Simulation summary

MnP-type iridium monosilicide [Pnma] / r2SCAN+rVV10, corrected for spin-orbit coupling / formation enthalpy -0.7 eV atom⁻¹ [measured: formation enthalpy = -128.8 kJ/mol (powder, high-temperature direct synthesis calorimetry)]